{"formula": "MgSc2O4", "sg": "Cmce", "xc": "DFT (r2SCAN)", "formation energy per atom [eV per atom]": -3.41}
{"formula": "PSe₂", "sg": "R-3m, No. 166", "xc": "rVV10", "formation energy per atom [eV per atom]": 0.09}
{"formula": "In₂Zr", "sg": "I4₁/amd, No. 141", "xc": "MS-PBEl", "remark": "doubtful: it includes the strain energy of another functional's geometry", "formation energy per atom [eV per atom]": -0.39, "measured": "formation enthalpy -114.6 kJ/mol (298 K, drop solution calorimetry in liquid aluminium)"}
{"formula": "Ag₃AsS₃Te", "sg": "R3m, No. 160", "xc": "DFT (r2SCAN)", "formation energy per atom [eV per atom]": 0.03}
{"formula": "Mn4C2PSe", "sg": "P-6m2", "xc": "DFT-LDA", "remark": "doubtful: it includes the strain energy of another functional's geometry", "formation energy per atom [eV per atom]": -0.08}
{"formula": "WHfSiGe3", "sg": "C2", "xc": "MS0", "remark": "doubtful: it includes the strain energy of another functional's geometry", "formation energy per atom [eV per atom]": -0.16}
{"formula": "Sc₆O₃N₂", "sg": "C2/m, No. 12", "xc": "SevenNet-l3i5 (machine-learned potential)", "formation energy per atom [eV per atom]": -2.39}
{"formula": "MnNiAl2", "sg": "P4/mmm", "xc": "SevenNet-0 (machine-learned potential)", "formation energy per atom [eV per atom]": -0.49}
{"formula": "Y3N2", "sg": "R-3m", "xc": "r²SCAN+rVV10", "formation energy per atom [eV per atom]": -1.59}
{"formula": "Cu₂GeSe₂Te", "sg": "Imm2, No. 44", "xc": "DFT (r2SCAN)", "formation energy per atom [eV per atom]": -0.24}
{"formula": "AuRbCs₄O₂S", "sg": "P4/mmm, No. 123", "xc": "DFT (PBEsol)", "formation energy per atom [eV per atom]": -1.03}
{"formula": "NbScN₂", "sg": "P-6m2, No. 187", "xc": "DFT-LDA", "remark": "doubtful: it includes the strain energy of another functional's geometry", "formation energy per atom [eV per atom]": -1.86}
{"formula": "HgAg₂Yb₃Ge₃", "sg": "Ima2, No. 46", "xc": "DFT (PBEsol)", "formation energy per atom [eV per atom]": -0.57}
{"formula": "IrRbCs₂F₆", "sg": "I4/m, No. 87", "xc": "DFT (r2SCAN)", "remark": "doubtful: it includes the strain energy of another functional's geometry", "formation energy per atom [eV per atom]": -2.53}
{"formula": "Pt₂VSSe₅", "sg": "P3m1, No. 156", "xc": "SevenNet-0 (machine-learned potential)", "remark": "doubtful: it includes the strain energy of another functional's geometry", "formation energy per atom [eV per atom]": -0.47}
{"formula": "Ba2AgAuIn", "sg": "Pmmm", "xc": "DFT-LDA", "remark": "doubtful: it includes the strain energy of another functional's geometry", "formation energy per atom [eV per atom]": -0.51}
{"formula": "delta-Al₃Ni₂", "xc": "WC", "remark": "doubtful: it includes the strain energy of another functional's geometry", "formation energy per atom [eV per atom]": -0.63, "measured": "formation enthalpy -283 kJ/mol (δ, 298 K)"}
{"formula": "CdPbSTe", "sg": "I-4m2, No. 119", "xc": "r²SCAN+rVV10", "remark": "doubtful: it includes the strain energy of another functional's geometry", "formation energy per atom [eV per atom]": -0.49}
{"formula": "K2ThCu2S4", "sg": "C2/m", "xc": "DFT (PBEsol)", "formation energy per atom [eV per atom]": -1.26}
{"formula": "WNbGe", "sg": "P4/nmm, No. 129", "xc": "DFT (r2SCAN)", "formation energy per atom [eV per atom]": -0.16}
{"formula": "Cu2CdIn2Se5", "sg": "Cm", "xc": "r²SCAN+D3(BJ)-ATM", "remark": "doubtful: it includes the strain energy of another functional's geometry", "formation energy per atom [eV per atom]": -0.57}
{"formula": "Zn₂CuPdCa₄", "sg": "P-6m2, No. 187", "xc": "rVV10", "formation energy per atom [eV per atom]": -0.32}
{"formula": "Pt₂TaS₃Se₃", "sg": "P3m1, No. 156", "xc": "r²SCAN+D3(BJ)", "formation energy per atom [eV per atom]": -0.65}
{"formula": "PbIn2O4", "sg": "R-3m", "xc": "DFT-LDA", "remark": "doubtful: it includes the strain energy of another functional's geometry", "formation energy per atom [eV per atom]": -1.56}
{"formula": "MgRuGa", "sg": "Amm2", "xc": "r²SCAN+D3(BJ)-ATM", "formation energy per atom [eV per atom]": -0.27}
{"formula": "Lu₂MgS₃", "sg": "P-3m1, No. 164", "xc": "TM", "formation energy per atom [eV per atom]": -1.80}
{"formula": "PbCdSSe", "sg": "R3m, No. 160", "xc": "DFT (r2SCAN)", "formation energy per atom [eV per atom]": -0.58}
{"formula": "InNiSr", "sg": "Pnma, No. 62", "xc": "DFT (PBEsol)", "formation energy per atom [eV per atom]": -0.25}
{"formula": "GaAg₃Ca₂", "sg": "R-3m, No. 166", "xc": "hybrid DFT (HSE06)", "formation energy per atom [eV per atom]": -0.30}
{"formula": "Pb3CdSe4", "sg": "P4/mmm", "xc": "DFT-LDA", "formation energy per atom [eV per atom]": -0.47}
{"formula": "InIr₄Ca₂Ge₃", "sg": "P-4m2, No. 115", "xc": "PET-OMat-S (machine-learned potential)", "formation energy per atom [eV per atom]": -0.54}
{"formula": "ZnPdY₂O₆", "sg": "R-3, No. 148", "xc": "DFT (r2SCAN)", "formation energy per atom [eV per atom]": -2.43}